At the HSE06@PBE level, the (11-20) face of NaKCl2 in #166 (6.4 Å film) shows an ionization energy of 6.85 eV.

According to HSE06@PBE, the (001) face of Ge2Si3 in #12 (10.6 Å film, hydrogen-capped) has an ionization energy of 5.25 eV.

At the DFT-LDA level, the (100) surface of MgCdF4 in Cmmm (10.4 Å film) shows an ionization energy of 8.29 eV.

According to GGA-PBE, the (100) surface of AlNO4 in I-4 (6.9 Å film) has an ionization energy of 6.92 eV.

According to DFT-LDA, the (11-20) surface of CuPt-ordered GaAlAs2 in R3m (8.1 Å film) has an ionization energy of 5.38 eV.

At the SCAN level, the (110) surface of ZnTe in F-43m (6.4 Å film) shows an ionization energy of 5.35 eV. Experiment gives it an ionisation energy of 5.76 eV ((110) face).

At the rev-vdW-DF2 level, an ultrathin sheet of alpha-GeSe in #62 (1 layer) shows an ionization energy of 4.67 eV. Experiment gives GeSe (orthorhombic layered, Pnma) an ionisation energy of 5.48 eV (XPS).

At the r2SCAN+D3(BJ) level, an ultrathin sheet of Sb4S3Te3 in #12 (2 layers) shows an ionization energy of 5.05 eV.

According to PBE+D3(BJ), the (10-11) face of ilmenite NaSbO3 (18.0 Å film) has an ionization energy of 6.30 eV.

According to HSE06@PBE, the (100) face of HfZrO4 in #59 (7.1 Å film) has an ionization energy of 6.88 eV.

According to r2SCAN+D3(BJ), the (11-20) surface of CdS in P63/mmc (3.8 Å film) has an ionization energy of 6.62 eV. Experimentally, CdS (P63mc) has an ionisation energy of 7.26 eV (photoemission).

According to GGA-PBEsol, the (11-20) face of CdHgS2 in #160 (6.3 Å film) has an ionization energy of 5.78 eV.